r2SCAN gives ordered Sr₀.₇₅Ca₀.₂₅O₃ in C2 (under +1.8% shear between [010] and [001]) a conduction-band effective mass of 1.40 mₑ.
SCAN gives NiAs-type BeTe in P63/mmc (at 5 GPa) an atomic volume of 17.9 Å^3/atom.
PBEsol predicts that AuO₂Y in P6₃/mmc (ε_biax = -0.5% in the (0001) plane) has an a of 3.516 Å, a length of lattice vector c of 12.00 Å, a density ρ of 8.217 g cm⁻³, a mean NN distance of 2.070 Å, a minimum distance from Au to its nearest neighbors of 2.007 Å and a distance from gold to the furthest atom in its first coordination sphere of 2.007 Å.
r2SCAN predicts that Al₃Cu₂HfNiSc₂ in Amm2 (ε_biax = +1.2% in the (001) plane) has a near-Fermi-level density of states (DOS, window half-width ≈ 0.2 eV) of 0.554 states/eV per atom, an energy relative to the unstrained structure of 2.790 meV/atom and a mean in-plane stress σ_∥ (positive = tensile) of 2.281 GPa.
HSE06 gives Ga₄ScTa₂ in I4/mmm (ε_biax = +1.5% in the (001) plane) a near-Fermi-level density of states (DOS, window half-width ≈ 0.2 eV) of 0.299 states/eV per atom, an energy relative to the unstrained structure of 7.021 meV/atom and a mean in-plane stress σ_∥ (positive = tensile) of 4.253 GPa.
vdW-DF-cx predicts that O₃PbZn₂ in Immm has a K_0 of 137 GPa.
SCAN0 predicts that AlInS₄Sr in P4/nbm has a calculated energy gap of 4.27 eV.
PBEsol gives Cl₆K₂ScTl in R3 an a of 7.480 Å, a length of lattice vector c of 37.54 Å, a density ρ of 2.959 g cm⁻³ and a mean NN distance of 2.660 Å.
GW (G₀W₀@r2SCAN) predicts that Bi₂O₆Sr in P-31m (uniaxially strained by +3% along [11-20]) has a calculated minimum direct band gap of 2.910 eV and a median optical excitation energy of 8.777 eV.
PBEsol predicts that LaKSeTe in R3m (on the lattice of LaTlSeTe) has an arithmetic mean of the Voigt and Reuss shear moduli of 19.18 GPa, a Hill-averaged Young's modulus of 48.64 GPa, a single-crystal elastic constant C11 of 66.65 GPa, a single-crystal elastic constant C12 of 21.20 GPa and a single-crystal elastic constant C13 of 23.76 GPa.
PBEsol gives CoPt₇ in Fm-3m (magnetic moments reversed on every other (001) plane) a near-Fermi-level density of states (DOS, window half-width ≈ 0.4 eV) of 1.458 states/eV per atom and a largest local magnetic moment (spin contribution) of 2.036 μB.
r2SCAN gives AgF₆KPt in P312 an arithmetic mean of the Voigt and Reuss shear moduli of 8.48 GPa, a Hill-averaged Young's modulus of 22.95 GPa, a single-crystal elastic constant C11 of 55.63 GPa, a single-crystal elastic constant C12 of 42.10 GPa and a single-crystal elastic constant C13 of 19.72 GPa.
HSEsol gives SrCu4P3 in P4/mmm a calculated energy gap of 0.00 eV.
r2SCAN gives ErP in P63/mmc a net spin moment of 1.49 Bohr magnetons per atom.
r2SCAN+D3(BJ) predicts that C₆H₁₁AuCl₂S₃ in P2₁2₁2₁ (uniaxially strained by -1% along [001]) has an atomic volume of 12.0 Å^3/atom. In the lab, unstrained C6H11AuCl2S3 (P212121) shows a volume of 12.50 Å³/atom (173 K, diffraction).
r2SCAN predicts that a sheet of ZrSnSSe3 (-1% uniaxial strain in its plane, at right angles to a shortest lattice vector) (remark: doubtful) has an E_vac − E_CBM of 6.08 eV.
PBEsol gives AlCuIrNi in Pmmm a near-Fermi-level density of states (DOS, window half-width ≈ 0.2 eV) of 0.434 states/eV per atom, an average Fermi velocity of 3.743 10⁵ m/s, a Poisson's ratio from the Hill-averaged bulk and shear moduli of 0.332, a v_L (polycrystal) of 5.341 km s⁻¹, a polycrystalline transverse sound velocity of 2.679 km s⁻¹ and a Θ_D (elastic) of 388.2 K.
SCAN predicts that ordered Sc₀.₄In₀.₄Ga₀.₂N in R3m (remark: doubtful) has a conduction-band effective mass of 0.48 mₑ.
r2SCAN+D3(BJ)-ATM predicts that Pd₂Si₂Sr in P4/nmm (under +3.38% shear between [001] and [110]) has a calculated energy gap of 0.00 eV.
r2SCAN gives GeO₈Ti₂Zr in Cm an enthalpy of formation of -3.04 eV atom⁻¹.
PBEsol predicts that COY in C2/m has a calculated energy gap of 2.87 eV.
PET-OMat-S (machine-learned potential) predicts that Ta2CrRu in P4/mmm has a lowest Γ-point phonon frequency excluding acoustic modes (imaginary reported as negative) of 98.54 cm^-1.
PBEsol gives BiNaRb₂ in P6₃/mmc an enthalpy of formation of -0.38 eV atom⁻¹.
PBEsol gives Ag₃AuK₄S₈Zr₂ in C2 (+1.6% strain along the [001] axis, no transverse cell relaxation) a calculated energy gap of 1.52 eV.